Calculated properties

crystal; space group; system; method; remark; result; measured
hexagonal TiO(11-20); No. 187; 5.6 Å thin film; LDA; -; DOS near EF (about ±0.2 eV) 0.981 states/eV per atom; -
monoclinic MoCrSi₂(001); No. 4; 4.7 Å thin film; PBEsol; doubtful; "DOS near EF (about ±0.2 eV) 0.821 states/eV per atom; highest spin magnetic moment among all atomic sites 0.267 μ_B"; -
α-PtO₂; No. 164; 2D form, layer count 4; rev-vdW-DF2; -; electron effective mass m* 0.92 m_0; -
SnGeSSe3; Pm; -; r2SCAN+D3(BJ); -; "a-axis lattice constant 6.089 Å; cell length b 3.670 Å; lattice parameter c 6.364 Å; crystal density 5.375 g/cm^3; average nearest-neighbor distance 2.542 Å; cell angle beta (conventional cell) 90.76 deg"; -
hexagonal NaSnP; No. 186; neutral Na vacancy defect (v_Na), 24-atom supercell, referenced to the pure elements; LAK; doubtful: it includes the strain energy of another functional's geometry; ΔEf 1.61 eV; -
monoclinic GaAl₆P₇; No. 8; neutral Al vacancy defect (v_Al) (site 5 of 6), 42-atom host supercell; r²SCAN; -; "cell spin magnetic moment 3 μ_B; highest spin magnetic moment among all atomic sites 0.331 μ_B"; -
monoclinic Hf₃As₂; No. 12; -; SevenNet-l3i5 (machine-learned potential); -; "shear modulus (VRH average) 48.69 GPa; Hill Young's modulus EH 130.0 GPa; maximum zone-centre phonon frequency ω_max of the modelled cell 220.5 1/cm; Poisson's ratio (Hill) 0.335; polycrystalline longitudinal elastic wave velocity vl 4.104 km/s; polycrystalline shear wave velocity 2.046 km/s"; -
monoclinic PdNiSi₂(001); No. 11; 11.7 Å thin film; PBEsol; -; DOS near EF (about ±0.2 eV) 0.409 states/eV per atom; -
tetragonal MgZnO₂; No. 115; -; PBEsol; -; average volume per atom 11.8 Å³/atom; -
trigonal Pt₂CuAl₆(10-10); No. 164; 10.8 Å thin film; PET-MAD-S 1.6 (machine-learned potential); -; γ_surf 1.68 J/m^2; -
monoclinic Sc₃InGa₂N₆; No. 8; Zn-for-Ga substitution (Zn_Ga) (site 2 of 2), substituted fraction x = 1/4; PBEsol; -; substitutional energy 1.74 eV; -
monoclinic Sn₂Ge₃Si₃; No. 8; As-for-Sn substitution (As_Sn) (next to 2 Ge, 1 Si and 1 Sn), x_As = 25%; r²SCAN; -; calculated gap between the highest occupied and lowest unoccupied levels 0.000 eV; -
monoclinic VCrP₂Se₈; No. 5; 2D form, number of layers: 1; LDA; -; electron work function 5.15 eV; -
alpha-quartz GeO₂(0001); No. 154; 7.6 Å thin film; PBE; -; E_vac − E_VBM 8.20 eV; -
trigonal CaZn₂As₂(11-20); No. 164; 8.4 Å thin film; HSE06@PBE; -; E_vac − E_VBM 4.57 eV; -
monoclinic In₄P₂AsSb; No. 8; -; PBEsol; -; minimum interatomic distance 2.547 Å; -
cubic double perovskite Ba₂YNbO₆(110); -; 5.9 Å thin film; WC; -; calculated Eg 2.76 eV; bulk Ba2YNbO6 (Fm-3m): band gap 3.8 eV (powder, diffuse reflectance)
hexagonal BN; No. 187; neutral F at an interstitial site (Fᵢ), 36-atom host supercell; r²SCAN; -; "cell spin magnetic moment 1 μ_B; highest spin magnetic moment among all atomic sites 0.085 μ_B"; -
monoclinic Ru₃Co(001); No. 12; 9.1 Å thin film; PBEsol; -; electron work function 4.91 eV; -
Ta2O5; Pmmn; -; HSE06@PBE; -; calculated minimum vertical band gap 4.546 eV; Ta2O5 (Amm2): band gap 4.0 eV (powder, diffuse reflectance)
orthorhombic Ta₂WCN₂(010); No. 38; 8.8 Å thin film; PBEsol; -; γ_surf 3.71 J/m^2; -
monoclinic SnSi₂O₆; No. 15; neutral Sn vacancy defect (v_Sn), 36-atom host supercell; PBEsol; doubtful; highest spin magnetic moment among all atomic sites 0.801 μ_B; -
trigonal Zn₂SSe; No. 156; neutral Zn vacancy defect (v_Zn) (site 4 of 6), 48-atom host supercell; PBEsol; -; "average outward movement of the atoms coordinating the defect site -0.079 Å; maximum change in position of a host atom 0.254 Å"; -
hexagonal Al₂SeS; No. 186; 2D form, layer count 2; PBE+D3; doubtful; E_vac − E_VBM 5.76 eV; -
cubic CoSbS; No. 198; -; PBE; -; "a-axis lattice constant 5.844 Å; crystal density 7.081 g/cm^3; average nearest-neighbor distance 2.395 Å; minimum interatomic distance 2.329 Å"; a = 5.844 Å (ullmannite type, high-pressure modification, 298 K), density 7.08 g/cm³ (ullmannite type, high-pressure modification, 298 K, X-ray density)
cubic NbMn₂Al; No. 225; -; PBE; -; "DOS near EF (about ±0.4 eV) 0.755 states/eV per atom; spin polarization near EF -78.91 %; highest spin magnetic moment among all atomic sites 1.200 μ_B"; -
diamond-cubic Ge; No. 227; -; LDA; doubtful; DOS near EF (about ±0.2 eV) 0.016 states/eV per atom; -
orthorhombic In₃Ga₂As₄Sb(100); No. 44; 6.4 Å thin film; PBE; -; EA 4.30 eV; -
Ge3Si5; Cm; neutral Ge vacancy (next to 1 Ge and 3 Si), 32-atom cell, Ge-rich; LDA; -; ΔEf 2.86 eV; -
monoclinic FeNbSe₄; No. 8; 2D form, layer count 3; MACE-MPA-0 (machine-learned potential); doubtful: it includes the strain energy of another functional's geometry; cleaving energy -0.05 J/m^2; -
trigonal InGa₃SeS₃; No. 156; -; HSE06; -; "calculated widest band gap in the vicinity of the Fermi level 1.994 eV; calculated gap between the highest occupied and lowest unoccupied levels 1.994 eV"; -
tetragonal CdAs₂; No. 98; neutral Cd on the As site (Cd_As), As-rich case, periodic cell with 24 atoms; PBEsol; -; ΔEf 1.76 eV; -